cinnabar-type mercuric telluride / DFT (PBE) (remark: doubtful) / density: 8.138 g/cm³; vs experimental value: HgTe (zincblende, F-43m): density 8.12 g/cm³ (300 K)
Mn-Fe-Pt-Ni compound MnFe2Pt4Ni5 in Pmm2, no. 25 / DFT (PBE) / net magnetic moment: 1.17 μB/atom
SnO2 (stannic oxide), two-dimensional structure, uniaxial strain of +2% in the sheet plane, transverse to the shortest primitive vector, no Poisson relaxation / DFT (PBEsol) (remark: doubtful) / hole mass (harmonic mean over directions): 3.536 m_e
vacancy-ordered double perovskite rubidium hexabromostannate in Fm-3m, no. 225, under 4 GPa pressure / HSE06@PBE / theoretical smallest direct gap: 1.747 eV
K2FI in P4/mmm, no. 123, under 1 GPa pressure / DFT (PBEsol) / theoretical band gap: 2.48 eV
tetragonal LaOCl in P4/nmm / PET-OMAD-S (machine-learned potential) / volume: 19.7 Å³/atom; vs experimental value: volume 19.47 Å³/atom (293 K, diffraction)
strontium niobium zirconium oxide (Sr2NbZrO6) in P4/mmm, no. 123 / DFT (PBEsol) / formation energy: -3.15 eV/atom
rock-salt SrSe in Fm-3m / DFT (PBE) (remark: without LO-TO splitting) / highest zone-center phonon frequency: 128 cm-1; vs experimental value: zone-centre TO phonon 141 cm⁻¹
La2Au2GeSn in P3m1, no. 156 / PET-MAD-S 1.6 (machine-learned potential) / volume: 25.4 Å³/atom
niobium rhodium germanide (NbRh6Ge6) in P6/mmm, no. 191 / DFT (PBEsol) / density of states within about 0.4 eV of the Fermi level: 0.473 states/eV per atom
titanium vanadium silicide (Ti3VSi8) in Amm2, no. 38, biaxial ε_∥ = -0.8%, (001) plane / PET-OMat-S (machine-learned potential) / volume: 13.9 Å³/atom
W-Co-Ni compound W4CoNi in R-3m, no. 166 / EAM (force field) (remark: doubtful: it relaxed to a cell whose proportions differ from the given one's by over 8%) / volume: 17.0 Å³/atom
CrPS4 in C2/m, spins alternating (110) planes / hybrid DFT (HSE06) / theoretical band gap: 2.42 eV; vs experimental value: CrPS4 (C2/m): optical gap 1.4 eV (optical absorption edge)
LiAlO2 (lithium metaaluminate) in R3m, no. 160 / DFT (PBE) / lowest optical phonon at the zone centre (negative if imaginary): 150.7 cm⁻¹ / mean electronic relative permittivity: 2.985 / long-wavelength refractive index (mean over directions): 1.728 / birefringence (extraordinary less ordinary index): -0.064; vs experimental value: LiAlO2 (phase not stated): refractive index 1.624 (at 589 nm, in the basal plane)
TaNbV2O10 in Pm, +2.25% shear strain between [010] and [100] / DFT (PBE) / hole mass (harmonic mean over directions): 2.677 m_e / energy relative to the unstrained cell: 0.924 meV/atom / shear stress: 0.949 GPa
Ru-Cu compound RuCu in P4/mmm, no. 123 / SevenNet-0 (machine-learned potential) (remark: without LO-TO splitting) / highest zone-center phonon frequency: 239 cm-1
titanium carbide (Ti3C2) in R3m, no. 160, biaxial ε_∥ = +2%, (0001) plane / PET-OMat-S (machine-learned potential) / energy relative to the unstrained cell: 11.79 meV/atom / mean in-plane stress, positive in tension: 7.634 GPa
ordered MoSe0.75Te1.25 in Pm, no. 6 / rev-vdW-DF2 / formation energy: -0.29 eV/atom
ScGaMgO4 in R3m, +3% biaxial strain in the (10-10) plane / DFT (PBE) / energy relative to the unstrained cell: 14.29 meV/atom / mean in-plane stress, positive in tension: 6.640 GPa
L12 titanium trialuminide in Pm-3m, no. 221 / DFT (PBEsol) / lowest optical phonon at the zone centre (negative if imaginary): 262.1 cm⁻¹
tantalum tungsten oxide (TaWO5) in Amm2, no. 38 / PET-OMAD-S (machine-learned potential) / volume: 13.4 Å³/atom
Fe-Ni compound Fe2Ni3 in P-3m1, no. 164 / EAM (force field) / bulk modulus: 168 GPa
cesium palladium iodide (Cs2PdI6) in I4/mmm, no. 139, under biaxial strain of +1% in the (001) plane, other dimensions fixed / DFT (PBEsol) (remark: without LO-TO splitting) / highest zone-center phonon frequency: 210 cm-1
zinc-blende CdTe in F-43m / DFT (PBEsol) / lattice constant a: 6.493 Å / density: 5.823 g/cm³ / mean distance to the nearest neighbour: 2.812 Å / shortest distance from Te to its first shell of neighbours: 2.812 Å / longest distance from Te to its first shell of neighbours: 2.812 Å; vs experimental value: a = 6.481 Å (zincblende, 300 K), density 5.85 g/cm³ (cubic)
manganese aluminum boride MAB phase / DFT (PBE) / volume: 9.1 Å³/atom; vs experimental value: volume 9.35 Å³/atom (diffraction)
indium gallium arsenide (In2GaAs3) in Imm2, no. 44 / vdW-DF2 / volume: 30.5 Å³/atom
MnCo3 in C2/m / DFT-LDA / theoretical band gap: 0.00 eV
Pd3Ag3Sn2 in Pmm2 / PET-OMat-S (machine-learned potential) / lowest optical phonon at the zone centre (negative if imaginary): 51.57 cm⁻¹
ordered Pd2Ge0.5Si0.5 in P-6m2, no. 187, cell parameters taken from Ru4GeSi / AM05 / density of states within about 0.2 eV of the Fermi level: 0.438 states/eV per atom
ScInS2Te in Imm2, no. 44 / DFT (PBE) / volume: 33.7 Å³/atom
ordered Sn0.5Si0.5O2 in C2221, no. 20 / DFT (PBE) / theoretical band gap: 3.07 eV
hafnium vanadium molybdenum nitride (HfV2MoN4) in P2/m, no. 10 / DFT (PBE) / volume: 10.0 Å³/atom